| Formula | Space group | System | Method | Remark | Result | experiment |
|---|---|---|---|---|---|---|
| monoclinic nickel tungsten oxide | - | - | PBEsol+SOC | not the ground state | largest spin moment on one atom 1.527 μB; largest orbital moment on one atom, in size 0.158 μB | ordered moment = 2.25 μB (for Ni, by neutron diffraction, on a single crystal) |
| Br4FeLi | No. 82 | - | HSE06 | - | largest spin moment on one atom 4.016 μB | - |
| CuSiO3 | Pmma | -1.5% uniaxial strain along [010] | HSE06+D3(BJ) | not the ground state | largest spin moment on one atom 0.775 μB; energy relative to the unstrained cell 2.991 meV/atom; uniaxial stress, positive in tension -5.719 GPa | - |
| GdGa3O6 | R3 | -1.2% uniaxial strain along [0001] | LDA+U | - | largest spin moment on one atom 6.861 μB | - |
| VSe2 (vanadium(IV) selenide) | No. 160 | - | r2SCAN+D3(BJ)-ATM | - | largest spin moment on one atom 1.107 μB | - |
| MnBeZn2O4 | I-42m | - | WC | - | largest spin moment on one atom 3.874 μB | - |
| Co2MgSc3 | No. 123 | - | PBEsol+SOC | - | largest spin moment on one atom 0.569 μB; largest orbital moment on one atom, in size 0.029 μB | - |
| TiMnTe4 | P-3m1 | at 0.5 GPa | HISS | - | largest spin moment on one atom 4.110 μB | - |
| GaO8V3 | No. 8 | uniaxial [010] strain of -3.6%, laterally clamped | mBEEF | - | largest spin moment on one atom 1.003 μB | - |
| Br2O2SmY | No. 74 | - | PBEsol | - | largest spin moment on one atom 4.941 μB; energy of mixing from SmOBr and YOBr in the P4/nmm structure 15.20 meV/atom | - |
| rhombohedral divanadium trioxide | - | -3.6% biaxial strain parallel to (10-10), zero out-of-plane strain | HSEsol | - | largest spin moment on one atom 1.605 μB; energy relative to the unstrained cell 47.52 meV/atom; mean in-plane stress, positive in tension -23.05 GPa | unstrained V2O3 (R-3c): ordered moment = 1.2 μB (for V) |
| F6NaRu | No. 149 | - | DD-RSH-CAM | - | largest spin moment on one atom 2.127 μB | - |
| I6VZr | No. 162 | at a pressure of 4 GPa | HSE06+D3(BJ) | not the ground state | largest spin moment on one atom 2.525 μB | - |
| Fr2MoOI5 | I4mm | -4.5% uniaxial strain along [110] | r²SCAN | not the ground state | largest spin moment on one atom 0.461 μB; energy relative to the unstrained cell 2.490 meV/atom; uniaxial stress, positive in tension -0.375 GPa | - |
| Ba2LaRuO6 | P-1 | -0.5% biaxial strain in the (100) plane | rev-vdW-DF2 | not the ground state | largest spin moment on one atom 1.943 μB | unstrained Ba2LaRuO6 (P-1): ordered moment = 1.96 μB (powder, for Ru, neutron diffraction) |
| Ba2Mn2O8Sr | No. 166 | (0001) biaxial strain, ε = -0.75% | r2SCAN+rVV10 | - | largest spin moment on one atom 1.535 μB; energy relative to the unstrained cell 0.736 meV/atom; mean in-plane stress, positive in tension -1.083 GPa | - |